zinc-blende AlAs (No. 216), uniaxial strain ε = +0.75% along [111]
functional: GGA-PBEsol
longitudinal speed of sound in a polycrystal: 5.799 km/s
transverse speed of sound in a polycrystal: 3.279 km/s
elastic Debye temperature: 381.8 K
expt.: unstrained AlAs (F-43m): longitudinal speed of sound = 5.7 km/s (approximate, derived from GaAs/AlAs superlattice line frequencies with elastic model, along growth axis, Raman folded acoustic phonons); unstrained AlAs (cubic, F-43m): Debye temperature = 417 K (300 K)

AgAlTe2 (I-42d)
functional: optB88-vdW
volume: 31.8 Å³/atom
expt.: volume = 29.31 Å³/atom (diffraction)

TiAlRu2 (P4/mmm)
functional: r²SCAN
resistivity times mean free path, ρλ (in the basal plane): 10.86 10⁻¹⁶ Ω m²
resistivity times mean free path, ρλ (along c): 9.566 10⁻¹⁶ Ω m²

hexagonal WC (P-6m2), +1% biaxial strain in the (0001) plane
functional: SevenNet-0 (machine-learned potential)
volume: 10.7 Å³/atom
expt.: unstrained WC (P-6m2): volume = 10.38 Å³/atom (diffraction)

MgO (Fm-3m)
functional: GGA-PBE
elastic constant C44: 143.7 GPa
Poisson's ratio (Hill average): 0.188
longitudinal speed of sound in a polycrystal: 9.465 km/s
transverse speed of sound in a polycrystal: 5.867 km/s
elastic Debye temperature: 907.5 K
expt.: C44 = 148 GPa (single crystal, 293 K, ultrasonic), Poisson's ratio = 0.18 (295 K, Voigt-Reuss-Hill average of measured elastic constants), longitudinal speed of sound = 9.65 km/s (295 K, Voigt-Reuss-Hill average of measured elastic constants), transverse speed of sound = 6.03 km/s, Debye temperature = 950 K (from elastic constants, approximate value)

L12 ZrIr3 (Pm-3m), -1.5% biaxial strain in the (001) plane
functional: revPBE
volume: 15.7 Å³/atom
expt.: unstrained ZrIr3 (Pm-3m): volume = 15.29 Å³/atom (diffraction)

ZnCdS2 (No. 156)
functional: HSE
calculated smallest direct gap: 2.568 eV

zinc-blende CdS, ε_biax = +4.5% in the (001) plane
functional: GGA-PBEsol
energy relative to the unstrained cell: 13.20 meV/atom
mean in-plane stress, positive in tension: 1.896 GPa